1. Hf1 La1 N1 O2 in Pmma: PBE0@PBE theoretical lowest direct bandgap 3.191 eV [measured: Hf1 La1 N1 O2 (Pnma): band gap 3.35 eV]
2. Cs6 S6 Sn1 Zn1 in Cm, (100)-plane biaxial strain: -2.4%: PBEsol+D3(BJ) theoretical lowest direct bandgap 1.973 eV
3. Hg2 O4 S1 in P2/c, (001)-plane biaxial strain: -3%: PBE0@PBE theoretical lowest direct bandgap 4.715 eV
4. O5 Ta2 in Cmmm: r2SCAN theoretical lowest direct bandgap 3.321 eV [measured: O5 Ta2 (Amm2): band gap 4.0 eV (powder, diffuse reflectance)]
5. T2-phase NaNbO3: HSE06@PBE theoretical lowest direct bandgap 3.933 eV [measured: NaNbO3 (Pbcm): smallest direct gap 4.45 eV (295 K, spectroscopic ellipsometry)]
6. MgCdZn2O4 in P3m1, -0.75% biaxial strain in the (0001) plane: HSE06@PBE theoretical lowest direct bandgap 1.904 eV
7. CuAu-ordered GaAlN2 in P-4m2, (110)-plane biaxial strain: -1%: HSE06@PBE theoretical lowest direct bandgap 3.999 eV
8. Ba1 O6 Sr1 Ti2 in Amm2: HSE06 theoretical lowest direct bandgap 3.798 eV [measured: Ba1 O6 Sr1 Ti2 (alloy, Pm-3m): smallest direct gap 3.96 eV (film, optical transmittance)]
9. Al3 N7 Sc4 in R-3m, (0001)-plane biaxial strain: +1%: BLYP theoretical lowest direct bandgap 1.716 eV
10. In6 O12 W1 in R-3: HSE06@PBE theoretical lowest direct bandgap 3.652 eV
11. tetragonal perovskite BaTiO3: GW (G₀W₀@PBE) theoretical lowest direct bandgap 3.732 eV [measured: smallest direct gap 3.05 eV (tetragonal, single crystal, 298 K, from k^2 extrapolation, optical absorption edge)]
12. beta-GaAlO3 in C2/m, +1.5% uniaxial strain along [010]: PBE0@PBE theoretical lowest direct bandgap 5.658 eV [measured: GaAlO3 (alloy, R-3c): band gap 6.45 eV (film, XPS energy-loss onset)]
13. Ge5 Sn3 in P3m1, at 2 GPa: r2SCAN (remark: doubtful: the gap is so narrow that the bands may be crossed or inverted) theoretical lowest direct bandgap 0.532 eV
14. wurtzite MgO in P6_3mc: GW (G₀W₀@LDA) theoretical lowest direct bandgap 5.952 eV [measured: MgO (rocksalt, Fm-3m): band gap 7.77 eV (300 K)]
15. La1 N2 O1 Ta1 in Fmmm: GW (G₀W₀@PBEsol) theoretical lowest direct bandgap 1.422 eV [measured: La1 N2 O1 Ta1 (alloy, Imma): band gap 2.0 eV (optical measurement)]
16. Bi1 Ge2 Sb1 Te5 in P3m1: LDA theoretical lowest direct bandgap 0.198 eV